A sheet of PbSb2Te4 was studied in rVV10, where its CBM depth below vacuum equals 4.54 eV.

HgZnS2 [P3m1] (-0.8% uniaxial strain along [0001]) was studied in HSE06@PBE, where its theoretical direct gap Eg,dir equals 1.340 eV.

CSi3 [P-3m1] was studied in PBE, where its volumetric mass density equals 2.691 g/cm^3, its nearest-neighbor distance averaged over all atoms equals 2.031 angstrom, its cell parameter a equals 3.409 angstrom, its lattice constant c equals 11.80 angstrom and its average C-site bond length (4 nearest neighbors) equals 2.011 angstrom.

Within PBE, ZrGe [#225] is found to have a ΔEf of -0.76 eV/atom.

ZrSiO4 [Cmmm] was studied in rigid-ion Morse (force field) (remark: doubtful: it relaxed to a cell whose proportions differ from the given one's by over 8%), where its shear modulus (VRH average) equals 117.4 GPa, its modulus of elasticity (Hill average) equals 309.8 GPa, its VRH Poisson's ratio equals 0.320, its polycrystalline P-wave velocity equals 9.579 km/s, its S-wave velocity of the polycrystalline material equals 4.933 km/s and its θD from elastic constants equals 750.6 K. As measured, ZrSiO4 (I41/amd) has a Debye temperature of 718 K (single crystal, from elastic constants, mean sound speed from measured single-crystal elastic constants). As measured, ZrSiO4 (phase not stated) has a Poisson's ratio of 0.25 (298 K). As measured, ZrSiO4 (zircon, I41/amd) has a shear modulus of 109 GPa (single crystal, 298 K, isotropic average, nonmetamict), a Young's modulus of 210 GPa (ceramic, sintered, 5-15% porosity) and a transverse speed of sound of 4.828 km/s (single crystal, 298 K, Hill average from single-crystal elastic constants, ultrasonic pulse). As measured, ZrSiO4 (zircon, metamict) has a longitudinal speed of sound of 8.308 km/s (single crystal, 298 K, metamict (radiation-damaged), Hill average from single-crystal elastic constants, ultrasonic pulse).

Ag [#12] was studied in rVV10, where its V/N equals 18.1 Å^3/atom. As measured, Ag (Fm-3m) has a volume of 17.05 Å³/atom (293 K, diffraction).

Within PBEsol, HfZrN2 [C2] is found to have a ΔEf of -1.97 eV/atom.

Within PBEsol, PtGe [#160] (lattice parameters set to SnGe values) is found to have a theoretical band-gap energy of 0.00 eV. As measured, unstrained PtGe (B31, Pnma) has a band gap of 0 eV (a metal, no gap).

Within WC, HgMnS2 [#156] (remark: not the ground state) is found to have a net spin moment of 1.25 μB/atom.

ZrSi3O8 [#12] was studied in HSE06@PBE, where its theoretical direct gap Eg,dir equals 5.213 eV.

Within PET-OMat-S (machine-learned potential), Zr3Ge2SiN8 [#6] is found to have a lowest zone-centre optic mode frequency (negative when imaginary) of -194.2 cm⁻¹.

Within PBE, a freestanding sheet of LaOBiS2 (biaxially strained in plane by +3%) is found to have a nearest-neighbor distance averaged over all atoms of 2.546 angstrom, a thickness between the outermost atoms of 10.67 angstrom, a min. S–1NN distance of 2.481 angstrom and a longest S bond length in the first coordination shell of 2.951 angstrom.